DFT results

Al<sub>6</sub>PtGe<sub>2</sub> (space group P-62m, hexagonal) / PET-OMAD-S (machine-learned potential) / single-crystal elastic constant C44 37.59 GPa / Poisson's ratio (Voigt–Reuss–Hill average) 0.306 / polycrystalline longitudinal sound velocity 5.138 km/s / speed of sound (shear waves, polycrystal) 2.715 km/s / θ<sub>D</sub> from elastic constants 353.6 K
PbNa<sub>2</sub>GeTe<sub>4</sub> (space group I-42m, tetragonal) / B1WC / calculated energy band gap 1.1 eV
GaCsNH (space group P3m1, trigonal) / PET-OMat-S (machine-learned potential) / isotropic shear modulus μ (Hill approximation) 41.42 GPa / VRH Young's modulus 100.3 GPa / single-crystal elastic constant C11 145.9 GPa / single-crystal elastic constant C12 40.33 GPa / single-crystal elastic constant C13 15.39 GPa / single-crystal elastic constant C33 101.8 GPa
AlN (space group Fm-3m), -2% biaxial strain in the (110) plane / DFT-PBEsol / average volume per atom 8 A^3/atom; vs experimental value: unstrained AlN (P63mc): volume 10.43 Å³/atom (diffraction)
V<sub>2</sub>NiO<sub>6</sub> (space group C2/m, monoclinic) / DFT-r2SCAN (remark: doubtful: it relaxed to a cell whose proportions differ from the given one's by over 8%; without LO-TO splitting) / highest-frequency Γ mode without LO–TO splitting 990 cm⁻¹
Zn<sub>2</sub>Ru<sub>2</sub>NbHf<sub>3</sub> (space group I4mm, tetragonal) / DFT-HSE06 / average volume per atom 17 A^3/atom
InGa<sub>4</sub>AsBi<sub>4</sub> (space group R3m, rhombohedral) / AM05 (remark: doubtful: it includes the strain energy of another functional's geometry) / formation enthalpy 0.0 eV/atom
ordered Ge<sub>0.5</sub>Si<sub>1.5</sub>C<sub>3</sub> (space group Cm, monoclinic), at p = 15 GPa / rMS-RPBEl / average volume per atom 9 A^3/atom
TaFeIr2 (space group I-4m2) / DFT-HSE06 (remark: not the ground state) / net magnetization 0.9 μB/atom
Sb<sub>4</sub>Se<sub>4</sub>ICl<sub>3</sub> (space group Cm, monoclinic) / rVV10 / average volume per atom 30 A^3/atom
SrZnAs (space group C2/m) / DFT-PBEsol / average volume per atom 25 A^3/atom
IrV (space group I4<sub>1</sub>/amd, tetragonal) / r²SCAN+rVV10 / density of electronic states g(E) within roughly 0.2 eV on either side of the Fermi level 0.876 states/eV per atom / mean carrier speed at the Fermi energy 3.285 10⁵ m/s
Ga<sub>2</sub>Cu<sub>2</sub>S<sub>3</sub>Te (space group P3m1, trigonal) / DFT (LDA) / formation enthalpy -0.3 eV/atom
wurtzite BN, uniaxial strain ε = -4.5% along [11-20] / DFT-r2SCAN / a-axis length 2.530 Å / lattice constant c 4.220 Å / calculated density 3.619 g/cm3 / average distance from each atom to its closest neighbor 1.524 Å / shortest N nearest-neighbour distance 1.524 Å / longest N bond length in the first coordination shell 1.578 Å; vs experimental value: unstrained BN (wurtzite, P63mc): a = 2.55 Å (300 K), density 3.48 g/cm³ (300 K)
Mg<sub>4</sub>GeSiO<sub>8</sub> (space group P3m1, trigonal) / HSE06+BSE / electron–hole binding energy of the lowest direct excitonic state 0.977 eV / optical gap (lowest bright exciton) 5.272 eV / RI at 589 nm (incl. excitons) 1.710
Al<sub>2</sub>In<sub>3</sub>N<sub>2</sub>P<sub>3</sub> (space group R3m, rhombohedral), uniaxial strain ε = +2.4% along [1-100] / DFT-PBEsol (remark: without LO-TO splitting) / highest-frequency Γ mode without LO–TO splitting 681 cm⁻¹
AsRhF6 (space group R-3) / RPA@r²SCAN (remark: doubtful: it includes the strain energy of another functional's geometry) / formation enthalpy -1.7 eV/atom
BiCa<sub>2</sub>SbO<sub>6</sub> (space group R-3, rhombohedral) / mBEEF / average volume per atom 14 A^3/atom
Mn<sub>2</sub>HfO<sub>6</sub> (space group P-31m, trigonal) / DFT-r2SCAN (remark: not the ground state) / lowest Γ-point phonon frequency excluding acoustic modes (imaginary reported as negative) 175.5 cm⁻¹
GaCuSr (space group P6<sub>3</sub>/mmc, hexagonal) / PET-OMAD-S (machine-learned potential) / formation enthalpy -0.3 eV/atom
TiYGe (space group P4/nmm, tetragonal) / DFT-PBEsol / lowest Γ-point phonon frequency excluding acoustic modes (imaginary reported as negative) 109.8 cm⁻¹
CuNiSc (space group Imma, orthorhombic) / PET-OMat-S (machine-learned potential) / isotropic shear modulus μ (Hill approximation) 48.14 GPa / VRH Young's modulus 127.2 GPa / Poisson's ratio (Voigt–Reuss–Hill average) 0.322 / polycrystalline longitudinal sound velocity 5.326 km/s / speed of sound (shear waves, polycrystal) 2.732 km/s / θ<sub>D</sub> from elastic constants 374.9 K
YbBaB<sub>2</sub>O<sub>6</sub> (space group R-3, rhombohedral) / DFT-PBEsol / average volume per atom 14 A^3/atom
AuCa<sub>2</sub>As (space group Fm-3m, cubic) / DFT-r2SCAN (remark: without LO-TO splitting) / highest-frequency Γ mode without LO–TO splitting 192 cm⁻¹